Formula  Symmetry  Case  Functional  Remark  Result  experiment
BaPbTi2O6  Imm2  -1% biaxial strain in the (001) plane  PBE  -  volume per atom 13.1 Å³/atom  -
InBSb₂  R3m  -  SCAN  doubtful: it includes the strain energy of another functional's geometry  formation enthalpy 0.40 eV atom⁻¹  -
PbGeSi₁₄  P4̄2m  -  PET-OMAD-S (machine-learned potential)  -  formation enthalpy 0.09 eV atom⁻¹  -
GeSe  -  sheet, +1.5% biaxial strain in its plane  LDA  -  valence band maximum below the vacuum level 5.14 eV  -
Zr₅CN₄  I4/m  -  PET-OMat-S (machine-learned potential)  -  Voigt–Reuss–Hill shear modulus 141.6 GPa; Hill-averaged Young's modulus 353.4 GPa; elastic modulus C11 451.1 GPa; elastic modulus C12 134.8 GPa; elastic modulus C13 111.9 GPa; elastic modulus C33 483.4 GPa  -
MoGa₄  Immm  -  AM05  doubtful  density of states within about 0.2 eV of the Fermi energy 0.257 states/eV per atom  -
MnCoPtNi  Pmmm  +4.5% biaxial strain in the (001) plane, other dimensions held  LDA  -  density of states within about 0.2 eV of the Fermi energy 1.339 states/eV per atom; average band velocity magnitude at EF 2.390 10⁵ m/s; degree of spin polarisation around EF 20.92 %; largest single-site spin moment (m_max) 2.833 μB  -
NaLaZr₂O₆  Pmma  Pmma order with 33% unlike pairs  PBE  -  relative energy vs. Imm2 ordering -24.27 meV per atom  -
Ba₂YInSe₅  Cmc2₁  -  PBEsol  -  formation enthalpy -1.65 eV atom⁻¹  -
BiSbGa₂Te₆  -  2D slab, +6% biaxial strain in its plane  PBE  doubtful  electron affinity 4.88 eV  -
MgSb2O6  P-421m  -  PBEsol+D3(BJ)  -  theoretical band-gap energy 0.32 eV  MgSb2O6 (P42/mnm): band gap = 4.05 eV (powder, UV-vis diffuse reflectance)
Pb₂ZrTiO₆  R3m  -  PW91  -  theoretical Eg (direct) 2.693 eV  -